| formula | symmetry | system | theory | cell volume per atom [Å³/atom] | measured |
|---|---|---|---|---|---|
| Ti2TaHfSi4 | Pmmm, orthorhombic | at p = 12 GPa | LAK | 15 | - |
| Nb3Al5 | Pmmm | - | PBEsol | 16 | - |
| Co3NiSi8 | Pm-3m | - | PET-OMat-S (machine-learned potential) | 13 | - |
| CdZnO2 | R3m | - | SevenNet-0 (machine-learned potential) | 15 | - |
| Sn4InAu3 | P-3m1, trigonal | under biaxial strain of -2.25% in the (11-20) plane | PET-MAD-S 1.6 (machine-learned potential) | 24 | - |
| ZrAlGeN | P-6m2, hexagonal | at p = 1.5 GPa | rev-vdW-DF2 | 18 | - |
| ordered In0.25Ga0.75P | R3m, rhombohedral | -2.4% uniaxial strain parallel to [1-100] | PET-OMat-S (machine-learned potential) | 22 | - |
| ordered In0.25Ga0.25Al0.5N | Pm, monoclinic | - | BLYP | 13 | - |
| AlGa5PAs5 | P3m1, trigonal | - | SevenNet-0 (machine-learned potential) | 23 | - |
| olivine lithium magnesium orthophosphate | - | - | PET-OMat-S (machine-learned potential) | 10 | volume 10.05 Å³/atom (diffraction) |
| AlGaScN3 | P3m1, trigonal | - | MACE-MPA-0+D3(BJ) (machine-learned potential) | 10 | - |
| AlPO4 (aluminium orthophosphate) | I-4, tetragonal | -1.2% uniaxial strain parallel to [110] | PBEsol | 16 | unstrained AlPO4 (P3121): volume 12.86 Å³/atom (diffraction) |
| Bi2Sn2Ni3 | Cm, monoclinic | under biaxial strain of -1% in the (010) plane | MACE-MPA-0 (machine-learned potential) | 20 | - |
| kyanite (Al2SiO5) | - | +1.5% uniaxial strain parallel to [001] | PBEsol | 9 | unstrained Al2SiO5 (P-1): volume 9.17 Å³/atom (298 K, diffraction) |
| Co3Au | Pm-3m | +4.5% uniaxial strain along [111] | EAM (force field) | 13 | - |
| ordered In0.5Ga0.5N | Pmn2_1, orthorhombic | under biaxial strain of -2% in the (001) plane | PBE | 13 | - |